{"formula": "GaIn3Se2S2", "sg": "R3m", "case": "+2% isotropic strain within the (0001) plane", "xc": "PBE+D3(BJ)", "lattice constant a [Å]": 3.959, "lattice constant c [Å]": 47.84, "density [g/cm³]": 4.882, "mean distance to the nearest neighbour [Å]": 2.574, "shortest distance from Ga to its first shell of neighbours [Å]": 2.464, "longest distance from Ga to its first shell of neighbours [Å]": 2.631}
{"formula": "VGaS2Se2", "sg": "Pm", "xc": "PBE+D3(BJ)", "lattice constant a [Å]": 5.688, "lattice constant b [Å]": 3.299, "lattice constant c [Å]": 6.223, "density [g/cm³]": 4.875, "mean distance to the nearest neighbour [Å]": 2.388, "β of the conventional cell [°]": 90.70}
{"formula": "Ge2NPO", "sg": "Cc", "case": "+3.6% isotropic strain within the (001) plane", "xc": "DFT-PBEsol", "lattice constant a [Å]": 9.836, "lattice constant b [Å]": 6.421, "lattice constant c [Å]": 5.567, "density [g/cm³]": 3.923, "mean distance to the nearest neighbour [Å]": 1.912, "shortest distance from P to its first shell of neighbours [Å]": 2.295}
{"formula": "CoNi2Si6", "sg": "Immm", "case": "+0.75% biaxial strain in the (001) plane", "xc": "DFT-PBEsol", "lattice constant a [Å]": 3.812, "lattice constant b [Å]": 5.372, "lattice constant c [Å]": 11.29, "density [g/cm³]": 4.953, "mean distance to the nearest neighbour [Å]": 2.307, "shortest distance from Ni to its first shell of neighbours [Å]": 2.321}
{"formula": "Ti2HfPb3O9", "sg": "Cmmm", "case": "under 12 GPa pressure", "xc": "DFT (r2SCAN)", "lattice constant a [Å]": 5.547, "lattice constant b [Å]": 16.63, "lattice constant c [Å]": 3.948, "density [g/cm³]": 9.485, "mean distance to the nearest neighbour [Å]": 2.066, "shortest distance from O to its first shell of neighbours [Å]": 1.886}
{"formula": "NbFeCaSrO6", "sg": "F-43m", "case": "under 10 GPa pressure", "xc": "DFT-PBE", "lattice constant a [Å]": 7.653, "density [g/cm³]": 5.519, "mean distance to the nearest neighbour [Å]": 2.047, "shortest distance from Ca to its first shell of neighbours [Å]": 2.706, "longest distance from Ca to its first shell of neighbours [Å]": 2.706, "change in volume [%]": -7.577}
{"formula": "SnInAu4", "sg": "R3", "xc": "DFT (r2SCAN)", "lattice constant a [Å]": 5.615, "lattice constant c [Å]": 13.22, "density [g/cm³]": 14.09, "mean distance to the nearest neighbour [Å]": 2.824}
{"formula": "HfTi3Nb2N6", "sg": "P3m1", "case": "at 2 GPa", "xc": "DFT-PBEsol", "lattice constant a [Å]": 3.037, "lattice constant c [Å]": 15.03, "density [g/cm³]": 8.189, "mean distance to the nearest neighbour [Å]": 2.143, "shortest distance from Hf to its first shell of neighbours [Å]": 2.187, "longest distance from Hf to its first shell of neighbours [Å]": 2.200}
{"formula": "BaZr3O6", "sg": "R32", "case": "at 15 GPa", "xc": "DFT-PBEsol", "lattice constant a [Å]": 5.867, "lattice constant c [Å]": 12.58, "density [g/cm³]": 6.733, "mean distance to the nearest neighbour [Å]": 2.087, "shortest distance from O to its first shell of neighbours [Å]": 2.011, "longest distance from O to its first shell of neighbours [Å]": 2.200}
{"formula": "GaNiLiF6", "sg": "P-31c", "xc": "PBE+U", "lattice constant a [Å]": 5.009, "lattice constant c [Å]": 8.938}
{"formula": "Ni2GeSi", "sg": "P2_1/m", "xc": "DFT-PBE", "lattice constant a [Å]": 5.296, "lattice constant b [Å]": 3.401, "lattice constant c [Å]": 5.770, "density [g/cm³]": 6.970, "mean distance to the nearest neighbour [Å]": 2.317, "β of the conventional cell [°]": 90.08}
{"formula": "CuSe", "sg": "P4/nmm", "case": "+1.6% isotropic strain within the (001) plane", "lab value": "unstrained CuSe (klockmannite (α), P63/mmc): density = 5.99 g/cm³", "xc": "PBE+D3(BJ)", "lattice constant a [Å]": 3.768, "lattice constant c [Å]": 5.164, "density [g/cm³]": 6.454, "mean distance to the nearest neighbour [Å]": 2.427, "shortest distance from Cu to its first shell of neighbours [Å]": 2.427, "longest distance from Cu to its first shell of neighbours [Å]": 2.665}
{"formula": "Sn4Cu", "sg": "Ccce", "xc": "DFT-PBE", "lattice constant a [Å]": 6.452, "lattice constant b [Å]": 11.89, "lattice constant c [Å]": 6.388, "density [g/cm³]": 7.296, "mean distance to the nearest neighbour [Å]": 2.795, "shortest distance from Sn to its first shell of neighbours [Å]": 2.795}
{"formula": "InCuSSe", "sg": "I2_12_12_1", "case": "-1.5% isotropic strain within the (001) plane", "xc": "DFT (LDA)", "lattice constant a [Å]": 5.476, "lattice constant b [Å]": 5.491, "lattice constant c [Å]": 11.46, "density [g/cm³]": 5.579, "mean distance to the nearest neighbour [Å]": 2.334, "shortest distance from Se to its first shell of neighbours [Å]": 2.386}
{"formula": "MgHgTe10", "sg": "C2/m", "case": "at 2 GPa", "xc": "DFT-PBEsol", "lattice constant a [Å]": 10.72, "lattice constant b [Å]": 7.781, "lattice constant c [Å]": 8.802, "density [g/cm³]": 7.027, "mean distance to the nearest neighbour [Å]": 2.819, "shortest distance from Mg to its first shell of neighbours [Å]": 2.920}
{"formula": "hexagonal WO3", "sg": "P6/mmm", "lab value": "a = 7.298, c = 3.899 Å (diffraction); WO3 (P21/c): density = 7.16 g/cm³ (specific gravity)", "xc": "DFT-PBEsol", "lattice constant a [Å]": 7.407, "lattice constant c [Å]": 3.808, "density [g/cm³]": 6.382, "mean distance to the nearest neighbour [Å]": 1.906, "shortest distance from W to its first shell of neighbours [Å]": 1.904, "longest distance from W to its first shell of neighbours [Å]": 1.907}
{"formula": "BiAlMg14", "sg": "P-6m2", "xc": "DFT-PBE", "lattice constant a [Å]": 6.432, "lattice constant c [Å]": 10.22, "density [g/cm³]": 2.612, "mean distance to the nearest neighbour [Å]": 3.112}
{"formula": "TaNbCN", "sg": "P3m1", "xc": "DFT-PBE", "lattice constant a [Å]": 3.006, "lattice constant c [Å]": 5.749, "density [g/cm³]": 11.07, "mean distance to the nearest neighbour [Å]": 2.246, "shortest distance from C to its first shell of neighbours [Å]": 2.241, "longest distance from C to its first shell of neighbours [Å]": 2.245}
{"formula": "CaTi4S8", "sg": "R-3m", "xc": "DFT-PBE", "lattice constant a [Å]": 6.858, "lattice constant c [Å]": 20.40, "density [g/cm³]": 2.925, "mean distance to the nearest neighbour [Å]": 2.462, "shortest distance from Ca to its first shell of neighbours [Å]": 2.795, "longest distance from Ca to its first shell of neighbours [Å]": 2.795}
{"formula": "PbSiGe2", "sg": "P3m1", "case": "under 4.5 GPa pressure", "xc": "DFT-PBE", "lattice constant a [Å]": 4.092, "lattice constant c [Å]": 6.915, "density [g/cm³]": 6.302, "mean distance to the nearest neighbour [Å]": 2.463, "shortest distance from Ge to its first shell of neighbours [Å]": 2.383, "longest distance from Ge to its first shell of neighbours [Å]": 2.696}
{"formula": "Mo7WN8", "sg": "P2/m", "case": "-0.5% isotropic strain within the (100) plane", "xc": "DFT-PBE", "lattice constant a [Å]": 4.975, "lattice constant b [Å]": 2.843, "lattice constant c [Å]": 11.35, "density [g/cm³]": 10.01, "mean distance to the nearest neighbour [Å]": 2.169, "shortest distance from Mo to its first shell of neighbours [Å]": 2.166}
{"formula": "Ga2NiPt", "sg": "P4/mmm", "case": "+2.4% isotropic strain within the (001) plane", "xc": "DFT-PBEsol", "lattice constant a [Å]": 3.088, "lattice constant c [Å]": 5.630, "density [g/cm³]": 12.16, "mean distance to the nearest neighbour [Å]": 2.571, "shortest distance from Ni to its first shell of neighbours [Å]": 2.543, "longest distance from Ni to its first shell of neighbours [Å]": 2.543}
{"formula": "Ag3Ca3SbPAs", "sg": "P-6", "case": "+0.5% isotropic strain within the (0001) plane", "xc": "DFT-PBEsol", "lattice constant a [Å]": 7.194, "lattice constant c [Å]": 4.288, "density [g/cm³]": 5.803, "mean distance to the nearest neighbour [Å]": 2.800, "shortest distance from Sb to its first shell of neighbours [Å]": 2.817, "longest distance from Sb to its first shell of neighbours [Å]": 3.118}
{"formula": "calcite-type VBO3", "sg": "R-3c", "case": "+1.2% isotropic strain within the (0001) plane", "lab value": "unstrained VBO3 (R-3c): a = 4.573, c = 14.32 Å (diffraction)", "xc": "DFT-PBEsol", "lattice constant a [Å]": 4.653, "lattice constant c [Å]": 14.20, "density [g/cm³]": 4.108, "mean distance to the nearest neighbour [Å]": 1.515, "shortest distance from O to its first shell of neighbours [Å]": 1.389, "longest distance from O to its first shell of neighbours [Å]": 1.389}